TaO2F (P4/mmm); HSE06@PBE; theoretical energy band gap: 3.37 eV; vs measured: TaO2F (Pm-3m): optical gap 4.1 eV (powder, diffuse reflectance)
LiZnPSe4 (I-4); GGA-PBEsol; E_f: -0.48 eV/atom
AlIn3Sb2As2 (C2), +1.6% (100) biaxial strain; r²SCAN; unit cell dimension a: 13.70 Å; unit-cell edge length b: 6.336 Å; unit-cell edge length c: 6.327 Å; crystal density: 5.195 g/cm^3; average nearest-neighbor distance ⟨d_NN⟩: 2.609 Å; d_min(In–first shell): 2.667 Å
Zr2NC (R-3m); GGA-PBEsol; theoretical energy band gap: 0.00 eV
HfZrSi2O8 (I-4m2), -1.5% biaxial strain in the (001) plane; PBE0@PBE; theoretical direct band gap: 8.408 eV
HfZrPb2O6 (Fm-3m); HSE; theoretical direct band gap: 3.489 eV
ZnMg2O3 (P-3m1), +2% strain along [0001], no Poisson relaxation; HSE06@PBE; theoretical energy band gap: 4.47 eV
LaYO3 (P3m1), at 7.5 GPa; PBE0@PBE; theoretical direct band gap: 6.948 eV
β-CuCl, uniaxial [1-100] strain of +1.6%; revPBE; lowest zone-center optical phonon frequency (negative if imaginary): 31.55 cm-1
B20 MnSi, uniaxial [111] strain of -1.6%; r²SCAN; density of states N(E) averaged over approximately E_F ± 0.2 eV: 0.407 states/eV per atom; near-E_F spin polarization: -80.85 %; largest on-site spin moment: 1.130 Bohr magnetons; vs measured: unstrained MnSi (B20, P213): ordered moment 0.4 μB (for Mn, approximate, low-temperature helical phase)
NbCuO3 (C2/m); PBE+D2 (remark: doubtful: it includes the strain energy of another functional's geometry); E_f: -1.90 eV/atom
CuLi2P (Cmcm); PET-OMat-S (machine-learned potential); G_Hill: 26.55 GPa; polycrystalline Young's modulus (Hill): 66.06 GPa
HfPdTi (Pnma), at 10 GPa; r2SCAN+D3(BJ); density of states N(E) averaged over approximately E_F ± 0.4 eV: 0.886 states/eV per atom
BaSrIn2O5 (Cc), +1.5% uniaxial strain along [100], other dimensions held; PBEsol+D3; electron band mass: 0.24 mₑ
NbHf3C4 (Pm-3m), pressurized to 16 GPa; LDA; volume per atom: 11.1 A^3/atom
breithauptite (NiSb) (P63/mmc), uniaxial [0001] strain of -2%; LDA; volume per atom: 16.2 A^3/atom; vs measured: unstrained NiSb (P63/mmc): volume 17.28 Å³/atom (diffraction)